Simulation summary

When the point defect Lu_{Sc} in monoclinic YScIn₂N₄ (space group C2/m) (site fraction 1/4) is calculated with r2SCAN meta-GGA, the calculated widest band gap in the vicinity of the Fermi level is 1.522 eV and the calculated energy of the lowest unoccupied state relative to the highest occupied state is 1.522 eV.

When the point defect S_{W} (q = 0) (next to 4 S and 2 Se) in monoclinic ordered WS₁.₅Se₀.₅ (space group Pc) (cell size N_atoms = 48) is calculated with HSE06+D3(BJ), the calculated widest band gap in the vicinity of the Fermi level is 0.653 eV and the calculated energy of the lowest unoccupied state relative to the highest occupied state is 0.653 eV.

When Mg2GeO4 (spinel, Fd-3m) is measured, the optical gap is 5.1 eV (film, spectroscopic ellipsometry). When the point defect Vac_{Mg} (q = 0) (site 1 of 2) in rhombohedral magnesium orthogermanate (Mg₂GeO₄) (space group R-3) (cell size N_atoms = 42) is calculated with HSE06 hybrid DFT, the calculated widest band gap in the vicinity of the Fermi level is 3.117 eV, the calculated energy of the lowest unoccupied state relative to the highest occupied state is 0.354 eV, the total magnetization of the cell is 2 Bohr magnetons and the largest atomic spin magnetic moment is 0.672 Bohr magnetons.

We ran HSE06 hybrid DFT on rhombohedral MgIn₂HfO₆ (space group R3) and found that its calculated widest band gap in the vicinity of the Fermi level is 4.192 eV and its calculated energy of the lowest unoccupied state relative to the highest occupied state is 4.192 eV.

In experiments on undoped GeO2 (rutile, P42/mnm), the band gap is 4.68 eV. When the point defect P_{O} (site 2 of 2) in tetragonal germanium dioxide (GeO₂) (space group I-4) (site fraction 1/24) is calculated with DFT (PBEsol), the calculated widest band gap in the vicinity of the Fermi level is 1.153 eV and the calculated energy of the lowest unoccupied state relative to the highest occupied state is 1.153 eV.

We ran HSE06 hybrid DFT on the point defect Pt_{Al} in gahnite (zinc aluminate) (site fraction 1/8) and found that its calculated widest band gap in the vicinity of the Fermi level is 2.209 eV, its calculated energy of the lowest unoccupied state relative to the highest occupied state is 2.209 eV, its total magnetization of the cell is 1 Bohr magnetons and its largest atomic spin magnetic moment is 0.560 Bohr magnetons.

We ran revPBE0 on a neutral Te interstitial in Cd8S6SeTe (space group R3m) (48-atom cell) and found that its calculated widest band gap in the vicinity of the Fermi level is 1.718 eV and its calculated energy of the lowest unoccupied state relative to the highest occupied state is 1.718 eV.

When a neutral Sc interstitial in Sc2BiSbTe6 (space group Cm) (30-atom cell) is calculated with HSE06+D3(BJ) (remark: doubtful), the calculated widest band gap in the vicinity of the Fermi level is 0.392 eV, the total magnetization of the cell is 0.500 Bohr magnetons and the largest atomic spin magnetic moment is 0.254 Bohr magnetons.

We ran HSE06 hybrid DFT on Sb substituting for Zn in Ba2ZnO2Cl2 (space group C2/m) (1 in 6) and found that its calculated widest band gap in the vicinity of the Fermi level is 2.256 eV, its calculated energy of the lowest unoccupied state relative to the highest occupied state is 1.782 eV, its total magnetization of the cell is 1 Bohr magnetons and its largest atomic spin magnetic moment is 0.124 Bohr magnetons.

We ran HSE06 hybrid DFT on Hf substituting for Lu in FrLuS2 (space group P63/mmc) (1 in 8) (remark: doubtful: the k-mesh, or the interpolation on it, may be too coarse) and found that its calculated widest band gap in the vicinity of the Fermi level is 2.502 eV, its total magnetization of the cell is 0.500 Bohr magnetons and its largest atomic spin magnetic moment is 0.080 Bohr magnetons.

When the point defect S_{Te} (q = 0) in trigonal MgZn₅S₅Te (space group P3m1) (cell size N_atoms = 48) is calculated with TM, the calculated widest band gap in the vicinity of the Fermi level is 0.811 eV and the calculated energy of the lowest unoccupied state relative to the highest occupied state is 0.811 eV.

We ran HSE06 hybrid DFT on triclinic Ba₆Ti₆PO₁₇ (space group P1) and found that its calculated widest band gap in the vicinity of the Fermi level is 0.820 eV and its calculated energy of the lowest unoccupied state relative to the highest occupied state is 0.000 eV.

Experimentally, Al0.5In0.5N (alloy, wurtzite, P63mc) has an optical gap of 2.56 eV (film, sputtered on sapphire, degenerate n-type 10^20-10^21 cm-3, Burstein-Moss shifted). When a neutral In-on-Al antisite (site 2 of 2) in InAlN2 (space group Pmn21) (32-atom cell) is calculated with DFT (PBEsol), the calculated widest band gap in the vicinity of the Fermi level is 1.013 eV and the calculated energy of the lowest unoccupied state relative to the highest occupied state is 1.013 eV.

When the point defect Na_{Sr} in orthorhombic strontium peroxide (SrO₂) (space group Cmcm) (site fraction 1/16) is calculated with HSE06 hybrid DFT, the calculated widest band gap in the vicinity of the Fermi level is 2.953 eV, the calculated energy of the lowest unoccupied state relative to the highest occupied state is 1.419 eV, the total magnetization of the cell is 1 Bohr magnetons and the largest atomic spin magnetic moment is 0.340 Bohr magnetons.

When monoclinic Y₃Sc₂In₃N₈ (space group Cm) is calculated with HISS, the calculated widest band gap in the vicinity of the Fermi level is 2.636 eV and the calculated energy of the lowest unoccupied state relative to the highest occupied state is 2.636 eV.

When Sn substituting for Sb (next to 3 Ga and 1 In) in InGa7P6Sb2 (space group Pm) (1 in 4) is calculated with r2SCAN meta-GGA, the calculated widest band gap in the vicinity of the Fermi level is 0.224 eV and the calculated energy of the lowest unoccupied state relative to the highest occupied state is 0.000 eV.

When the point defect Moᵢ (q = 0) in tetragonal Fr₂MoOCl₅ (space group I4mm) (cell size N_atoms = 36) is calculated with HSE06 hybrid DFT (remark: doubtful: the moment doesn't fit the electron count, so bands are partly filled on this k-mesh), the calculated widest band gap in the vicinity of the Fermi level is 1.214 eV, the calculated energy of the lowest unoccupied state relative to the highest occupied state is 0.000 eV, the total magnetization of the cell is 5.5 Bohr magnetons and the largest atomic spin magnetic moment is 2.096 Bohr magnetons.

When the point defect Nᵢ (q = 0) in tetragonal Ga₂AlBN₄ (space group P-42m) (cell size N_atoms = 32) is calculated with DFT-LDA (remark: doubtful), the calculated widest band gap in the vicinity of the Fermi level is 0.975 eV.

When a neutral O vacancy (site 1 of 5) in CoBiAsO5 (space group P-1) (32-atom cell) is calculated with HSE06 hybrid DFT, the calculated widest band gap in the vicinity of the Fermi level is 3.485 eV, the calculated energy of the lowest unoccupied state relative to the highest occupied state is 3.485 eV, the total magnetization of the cell is 12 Bohr magnetons and the largest atomic spin magnetic moment is 2.694 Bohr magnetons.

When TiSnS4 (space group P3m1) is calculated with HSE06+D3(BJ), the calculated widest band gap in the vicinity of the Fermi level is 1.187 eV and the calculated energy of the lowest unoccupied state relative to the highest occupied state is 1.187 eV.

Experiment gives undoped Sr2SnO4 (Cmce) an optical gap of 4.6 eV (roughly, at an unstated temperature, by optical absorption). We ran r2SCAN meta-GGA on the point defect Se_{O} (site 2 of 3) in tetragonal strontium orthostannate (Sr₂SnO₄) (space group P4₂/ncm) (site fraction 1/16) and found that its calculated widest band gap in the vicinity of the Fermi level is 2.296 eV and its calculated energy of the lowest unoccupied state relative to the highest occupied state is 2.296 eV.

We ran DFT (PBEsol) on the point defect S_{O} (site 2 of 4) in orthorhombic Sc₃AlO₆ (space group Cmc2₁) (with 8.33% sulfur) and found that its calculated widest band gap in the vicinity of the Fermi level is 3.565 eV and its calculated energy of the lowest unoccupied state relative to the highest occupied state is 3.565 eV.

We ran HSE06 hybrid DFT on a two-dimensional crystal of ordered W₀.₄Mo₀.₆Se₂ and found that its calculated widest band gap in the vicinity of the Fermi level is 1.976 eV and its calculated energy of the lowest unoccupied state relative to the highest occupied state is 1.976 eV.

Experimentally, undoped BaZrO3 (cubic perovskite, Pm-3m) has a band gap of 5.3 eV. We ran HSE06 hybrid DFT on the point defect Ca_{Zr} in tetragonal barium zirconate (BaZrO₃) (space group I4/mcm) (with 8.33% calcium) and found that its calculated widest band gap in the vicinity of the Fermi level is 4.622 eV, its calculated energy of the lowest unoccupied state relative to the highest occupied state is 0.000 eV, its total magnetization of the cell is 2 Bohr magnetons and its largest atomic spin magnetic moment is 0.161 Bohr magnetons.